Computed values

At the MGGAC level, rhombohedral perovskite lanthanum aluminium oxide (+2.4% shear, axes [1$\bar{1}$00] and [11$\bar{2}$0]) shows a conduction-band effective mass of 0.62 m_e.
At the DFT-HSE06 level, Li$_{2}$MnTeO$_{6}$ (space group R3, rhombohedral) (magnetic configuration: parallel) shows a magnetization M of 0.30 μB per atom.
At the HSE06+D3 level, CS$_{14}$ (space group R$\bar{3}$m, rhombohedral) shows an atomic volume of 27.9 A^3/atom. In experiments on it, the volume is 25.30 Å³/atom (diffraction).
At the DFT-PBEsol level, InGaPAs (space group Pmm2, orthorhombic) (under biaxial strain of +1.6% in the (001) plane) shows a computed minimum direct band gap of 0.232 eV.